Calculated properties

We ran r2SCAN on Ba2Ca2MnF10 (No. 12) and found that its magnetic moment is 0.00 μB/atom.
We ran WC on NbVSe5 (Cm) and found that its magnetic moment is 0.11 μB/atom.
We ran MS2 on Cr3SnO8 (No. 47) and found that its magnetic moment is 0.50 μB/atom.
When HfVO4 (No. 119) is calculated with PBE, the magnetic moment is 0.17 μB/atom.
We ran PW91 on wolframite NiWO4 (+1.5% biaxial strain in the (001) plane, other dimensions held) and found that its magnetic moment is 0.33 μB/atom.
We ran HSE06 on Hf2ZrVO8 (No. 65) (-2.4% biaxial strain in the (001) plane) and found that its magnetic moment is 0.08 μB/atom.
We ran PBE on L10 FePd and found that its magnetic moment is 1.67 μB/atom. When Fe0.5Pd0.5 (alloy, Fm-3m) is measured, the saturation moment per atom is 1.586 μB.
We ran revPBE on HfCo3P2 (P6/mmm) and found that its magnetic moment is 0.17 μB/atom.
We ran PBEsol on MnCo3 (Pm-3m) (remark: doubtful) and found that its magnetic moment is 0.31 μB/atom. Experimentally, Co0.75Mn0.25 (alloy, Fm-3m) has a saturation moment per atom of 0.5 μB (magnetisation).
We ran LAK on CsMoH3 (Pm-3m) and found that its magnetic moment is 0.80 μB/atom.
When FePb2SbO6 (P4/mmm) (at 4 GPa) is calculated with r2SCAN, the magnetic moment is 0.50 μB/atom.
We ran PBE+U on Rb4MgMn3F12 (No. 229) and found that its magnetic moment is 0.25 μB/atom.